Calculated properties

Formula	Symmetry	Case	Method	Calculated bandgap [eV]	expt.
cubic antiperovskite K₃BrO	-	-	GW (G0W0@PBE)	2.1	-
c-BP	-	-	PBE	1.2	band gap 2.0 eV (adamantine, 300 K)
CaGaGeH	P3m1	-	HSE06@PBE	0.9	-
Ag₃VSe₄	I4̄3m	-	LDA	0.0	-
InGaN₂	P4̄m2	+2% equibiaxial strain in (110), other strain components zero	HSE06@PBE	1.1	In0.5Ga0.5N (alloy, wurtzite, P63mc): band gap 1.75 eV (film, 295 K, optical absorption)
ZnCS3	R-3c	-	rSCAN	0.8	-
Nb	-	at 8 gigapascals	LDA	0.0	Nb (Im-3m) at ambient pressure: band gap 0 eV (a metal, no gap)
cubic SrCl₂	-	biaxial ε∥ = +3%, (001) plane	RPBE	5.4	unstrained SrCl2 (Fm-3m): band gap 7.5 eV (Cl K and L2)
delafossite CuAlO2	R-3m	at 8 GPa	HSEsol	3.7	-
zinc-blende GaAs	F-43m	-2.4% uniaxial strain along [110]	HSE06@PBE	1.1	unstrained GaAs (sphalerite, F-43m): band gap 1.42 eV (298 K)
zinc-blende SiC	-	-	GW (G0W0@PBE)	2.2	band gap 2.3 eV (β (cubic, 3C))
w-BN	-	biaxial ε∥ = +1%, (101̄0) plane	r²SCAN	5.7	unstrained BN (phase not stated): band gap 5.9 eV (298 K)
rock-salt CaTe	Fm-3m	-	PBEsol0	2.9	optical gap 4.1 eV
rock-salt NaH	-	at 6 gigapascals	PBE	4.1	-
KAsF₆	R3̄m	-	vdW-DF-cx	5.0	-
TiAlN₂	P4/nmm	lattice parameters set to ScAlN₂ values	r²SCAN	0.0	-
NaCl-type CaSe	-	ε = +2.25% along [001], all other strain components zero	PBEsol	1.9	unstrained CaSe (NaCl structure, Fm-3m): band gap 3.85 eV (2 K, indirect, X-Gamma)
CaZn₂P₂	P3̄m1	-3% [0001] uniaxial strain	r²SCAN	1.0	-
Ag₂Cd	R3̄m	-	r²SCAN	0.0	-
Li3Bi	Fm-3m	on the lattice of Li3Sb	HSE06@PBE	0.9	unstrained Li3Bi (Fm-3m): band gap 0.7 eV (thermal gap)
CaPd₂Si₂	I4/mmm	lattice parameters set to CaPd₂As₂ values	LAK	0.0	-
antifluorite Rb₂S	Fm3̄m	at 8 gigapascals	LDA	2.3	-
CsRb₃Pd₂C₄	Cm	-	PBE	1.5	-
Ca₂AsBr	R3̄m	lattice parameters set to Ca₂AsI values	GLLB-SC	3.2	-